DFT results

formula & space group & case & functional & remark & result & measured \\
\hline
gallium aluminum nitride Ga$_3$AlN$_4$ & Pm & -3% biaxial strain parallel to (001) & GW (G0W0@PBE) & - & calculated smallest direct gap 3.704 eV & Ga3AlN4 (alloy, P63mc): band gap = 3.95 eV (film, 106 nm, 300 K, spectroscopic ellipsometry) \\
tetragonal Hf1 O6 Ru1 Sr2 & P4/mmm, No. 123 & - & r2SCAN & - & formation energy -2.79 eV per atom & - \\
wurtzite ZnSe & P6$_3$mc & +3% biaxial strain parallel to (0001), zero out-of-plane strain & HSE06@PBE & - & calculated band gap 2.13 eV & unstrained ZnSe (wurtzite, P63mc): band gap = 2.8 eV \\
cobalt nickel silicide CoNi$_3$Si$_4$ & R3 & shear strain of +6.75% between the [0001] and [11$\bar{2}$0] directions & LDA & - & density of states within about 0.2 eV of the Fermi level 0.284 states/eV per atom; energy relative to the unstrained cell 12.42 meV/atom; shear stress 5.312 GPa & - \\
lutetium scandium oxide LuScO$_3$ & R3m & [0001] axis strained uniaxially by -1.5% & PBEsol & - & lattice constant a 3.490 Å; lattice constant c 18.07 Å; density 7.004 g/cm³; mean distance to the nearest neighbour 2.063 Å; shortest distance from O to its first shell of neighbours 2.022 Å; longest distance from O to its first shell of neighbours 2.303 Å & - \\
Li-Hg compound LiHg & R$\bar{3}$m & - & PBEsol & doubtful & mean Fermi velocity 10.87 10⁵ m/s & - \\
lanthanum chromium germanide LaCrGe$_3$ & P6$_3$/mmc & [11$\bar{2}$0] axis strained uniaxially by -1.5% & PET-OMat-S (machine-learned potential) & - & volume 19.1 Å³ per atom & unstrained LaCrGe3 (P63/mmc): volume = 19.20 Å³/atom (295 K, diffraction) \\
tantalum niobium nitride TaNbN$_2$ & Pmm2 & - & PBE & doubtful: it includes the strain energy of another functional's geometry & formation energy -1.15 eV per atom & - \\
titanium vanadium germanide Ti$_3$V$_2$Ge$_3$ & P6$_3$/mcm & +1.6% uniaxial deformation along [0001], cell otherwise fixed & r2SCAN & - & calculated band gap 0.00 eV & - \\
α-quartz GeO2 & P3121 & - & SevenNet-l3i5 (machine-learned potential) & - & volume 14.4 Å³ per atom & volume = 13.54 Å³/atom (298 K, diffraction) \\
CsZnAs$_3$O$_6$ & R3 & - & PBEsol & - & mean electron effective mass 0.88 electron masses & - \\
ZrNbCN & P4mm & [001] axis strained uniaxially by -1.5% & r2SCAN & - & calculated band gap 0.00 eV & - \\
KS$_2$VO$_7$ & P1 & - & r2SCAN & - & largest spin moment on one atom 1.870 μB & - \\
Ta2Nb3N5 & P-6m2 & -0.75% biaxial strain in the (0001) plane & PW91 & - & calculated band gap 0.00 eV & - \\
Ge$_2$BiSb$_3$Te$_8$ & - & free-standing 2D crystal, in-plane ε$_{xx}$ = ε$_{yy}$ = +1.5% & PBE & - & energy relative to the unstrained cell 3.075 meV/atom; mean in-plane stress, positive in tension 1.461 N/m & - \\
Cu$_2$CdSiO$_4$ & P$\bar{3}$m1 & - & MACE-MPA-0 (machine-learned potential) & without LO-TO splitting & highest zone-center phonon frequency 657 cm⁻¹ & - \\